formula & symmetry & case & method & mean atomic volume [Å³/atom] & measured \\
\hline
ordered Rb$_{0.75}$K$_{0.25}$Cl & Pm$\bar{3}$m, no. 221 & - & GGA-PBEsol & 34 & - \\
hexagonal titanium diboride & - & - & DFT-LDA & 8 & volume = 8.59 Å³/atom (diffraction) \\
WC-type NbN & P-6m2 & +2% biaxial strain in the (11-20) plane & GGA-PBEsol & 11 & unstrained NbN (P-6m2): volume = 10.44 Å³/atom (diffraction) \\
rock-salt lanthanum phosphide & Fm$\bar{3}$m, no. 225 & at 6 GPa & rSCAN & 26 & LaP (Fm-3m) at ambient pressure: volume = 27.18 Å³/atom (diffraction) \\
B2 MgAg & Pm$\bar{3}$m, no. 221 & - & GGA-PBEsol & 18 & volume = 18.16 Å³/atom (diffraction) \\
CrB-type nickel monoboride & - & -0.8% biaxial strain in the (100) plane & PET-OMAD-S (machine-learned potential) & 8 & unstrained NiB (Cmcm): volume = 8.02 Å³/atom (diffraction) \\
hcp Cd & P63/mmc & - & GGA-PBEsol & 21 & volume = 21.59 Å³/atom (diffraction) \\
WMo$_2$ & P$\bar{3}$m1, no. 164 & - & DFT-LDA & 15 & - \\
HfMoN & P3m1 & - & PET-OMAD-S (machine-learned potential) & 13 & - \\
NaMgAs & P4/nmm & - & GGA-PBEsol & 23 & volume = 23.18 Å³/atom (diffraction) \\
KLiS & P4/nmm, no. 129 & - & PET-OMat-S (machine-learned potential) & 22 & - \\
PbGaSnH & P3m1 & - & GGA-PBEsol & 20 & - \\